calcite (calcium carbonate) was studied in PBE, where its calculated smallest direct gap equals 5.149 eV.
Within r²SCAN, BaSnHf₂O₆ (space group #25) (-0.8% (001) biaxial strain) is found to have a calculated smallest direct gap of 3.729 eV.
A nanosheet of BiSbSe₃ was studied in HSEsol, where its calculated smallest direct gap equals 1.319 eV.
lanthanum yttrium sulfide (space group #156) (-0.5% uniaxial deformation along [112̄0]) was studied in PBEsol, where its calculated smallest direct gap equals 2.015 eV. Experimentally, unstrained LaYS3 (P21/m) has a band gap of 2.0 eV (at an unstated temperature).
Within LDA, GeSi₃ (space group #42) (+2% (100) biaxial strain, out-of-plane dimension fixed) (remark: doubtful: the gap is so narrow that the bands may be crossed or inverted) is found to have a calculated smallest direct gap of 0.626 eV.
copper(I) orthovanadate (space group #121) was studied in PBE (remark: doubtful: the gap is so narrow that the bands may be crossed or inverted), where its calculated smallest direct gap equals 0.230 eV. As measured, it has an optical gap of 1.17 eV (roughly, at an unstated temperature, by diffuse reflectance, on a powder).
Within LDA, hafnium zirconate (space group #65) (+3% (001) biaxial strain) is found to have a calculated smallest direct gap of 3.357 eV.
Within HSE06@PBE, GeSi₃O₈ (space group #12) is found to have a calculated smallest direct gap of 5.919 eV.